[GW (G0W0 from HSE06)] GaBP2 (P-4m2, tetragonal), -1.6% axial strain in the [100] direction: computed smallest valence-to-conduction band gap at the same k-point = 1.581 eV
[r2SCAN meta-GGA] ordered Cd0.8Mg0.2S (R3m, rhombohedral): directional harmonic mean hole mass ⟨1/mh*⟩⁻¹ = 0.459 m_0
[MS-B86bl] calcium zirconium trioxide (R3c, rhombohedral): E_form = -3.22 eV/atom [lab value: CaZrO3 (Pnma): formation enthalpy -1776 kJ/mol (powder, 298.15 K, hydrofluoric acid solution calorimetry)]
[EAM (force field)] Ag3Cu5 (Cmmm): Debye temperature from elastic wave velocities = 228.2 K
[PET-OMAD-S (machine-learned potential)] ordered Zn0.5Cd0.25Hg0.25S0.75Se0.25 (Pm, monoclinic), (001) in-plane biaxial strain of -1.2%: V/N = 22.4 Å³/atom
[WC] IrSb2 (Fm-3m): E_form = -0.16 eV/atom
[AM05] ditantalum pentoxide (C2/m, monoclinic), biaxially strained by +2% in the (100) plane, cell otherwise fixed: total energy per atom referenced to zero strain = 8.735 meV per atom, mean in-plane stress (negative in compression) = 3.766 GPa
[PET-OMat-S (machine-learned potential)] In3Ga4SbAs6 (Cm): E_form = -0.24 eV/atom
[MACE-MPA-0 (machine-learned potential)] MoCr7 (I4/mmm, tetragonal), (001) in-plane biaxial strain of -2% (remark: without LO-TO splitting): highest Γ-point phonon frequency = 341 cm⁻¹
[r2SCAN meta-GGA] ordered Cd0.25Mg0.75O (R-3m, rhombohedral): GH = 98.62 GPa, Hill Young's modulus EH = 245.3 GPa, stiffness matrix element C11 = 296.4 GPa, stiffness matrix element C12 = 89.67 GPa, stiffness matrix element C13 = 82.72 GPa
[r2SCAN meta-GGA] La2SH4 (R-3m): low-frequency dielectric constant = 14.2
[r2SCAN meta-GGA] ordered Rb0.5K0.5CdAs (P-3m1, trigonal): E_form = -0.53 eV/atom
[DFT (PBEsol)] Ba2CdWO6 (I4/m, tetragonal): V/N = 14.4 Å³/atom
[PET-OMAD-S (machine-learned potential)] MgZr3N (Pmmm, orthorhombic), (100) in-plane biaxial strain of -1.2% (remark: without LO-TO splitting): highest Γ-point phonon frequency = 576 cm⁻¹
[r²SCAN+rVV10] Pt3In (P63/mmc, hexagonal): E_form = -0.39 eV/atom
[DFT (PBEsol)] LaGaAl (Amm2, orthorhombic): electronic density of states near the Fermi level (within about 0.4 eV) = 0.714 states/eV per atom, GH = 52.75 GPa, Hill Young's modulus EH = 126.4 GPa, max. Γ phonon freq. (computed cell) = 329.8 cm⁻¹, Drude ħω_p (rms average over x, y and z) = 3.687 eV, orientation-averaged ρλ product = 18.02 10⁻¹⁶ Ω m²
[DFT (PBEsol)] CaZrPbO5 (P-1), -1.2% uniaxial strain along [100]: low-frequency dielectric constant = 33.2
[rVV10] WTiS3Te (P3m1, trigonal): E_form = -0.84 eV/atom
[r2SCAN meta-GGA] Pb2SnS2Se (I4/mmm, tetragonal): a-axis lattice constant = 4.234 Å, unit cell dimension c = 17.97 Å, D_calc = 6.972 g/cc, mean NN distance = 2.966 Å
[PET-OMAD-S (machine-learned potential)] ZrAuCd4 (P6/mmm): V/N = 19.7 Å³/atom
[r2SCAN meta-GGA] AuInS2 (P-4m2, tetragonal): V/N = 24.1 Å³/atom
[r²SCAN+SOC] MgLaSn (P63/mmc, hexagonal): V/N = 27.9 Å³/atom
[PBEsol+D3(BJ)] Li10N3Br (P-6m2, hexagonal), (0001) in-plane biaxial strain of -1%: V/N = 12.3 Å³/atom
[HSE06+BSE] Ruddlesden-Popper Ba2ZrO4: BSE refractive index at 589 nm = 2.161
[PET-OMAD-S (machine-learned potential)] CGe3Si6 (Imm2, orthorhombic): GH = 53.58 GPa, Hill Young's modulus EH = 134.7 GPa, Poisson's ratio from the Hill-averaged bulk and shear moduli = 0.257, empirical Vickers hardness estimate = 8.091 GPa, vL (polycrystal) = 6.809 km s⁻¹, polycrystalline shear wave velocity = 3.893 km s⁻¹
[MACE-MPA-0 (machine-learned potential)] NiSiP (F-43m, cubic): E_form = -0.19 eV/atom
[PET-OMat-S (machine-learned potential)] Pb3Cd2S2Se3 (R3m, rhombohedral) (remark: without LO-TO splitting): highest Γ-point phonon frequency = 226 cm⁻¹
[r²SCAN+D3(BJ)] Y2H2SeS3 (Pm), +0.75% uniaxial strain along [010]: computed band gap = 2.38 eV
[DFT (PBEsol)] Al3Co2 (P-3m1, trigonal): V/N = 13.3 Å³/atom
[r2SCAN meta-GGA] Sn2PbSi5 (Cmm2, orthorhombic) (remark: metallic, and in good metals electrons carry most of the heat; the lattice part leaves out scattering by electrons, so may be too high): lowest optical phonon frequency at Γ (imaginary shown as negative) = 48.20 cm⁻¹, κl,avg (300 K) = 17.19 W/m-K, isotopically pure lattice thermal conductivity κ_pure at 300 K, averaged over x, y and z = 17.91 W/m-K
[SevenNet-0 (machine-learned potential)] MgIn2SeS3 (P1, triclinic), +3.6% axial strain in the [100] direction: total energy per atom referenced to zero strain = 2.488 meV per atom, uniaxial stress (tension positive) = 0.844 GPa
[r2SCAN meta-GGA] CsAcF4 (P4/mmm), +3% uniaxial strain along [001]: low-frequency dielectric constant = 7.7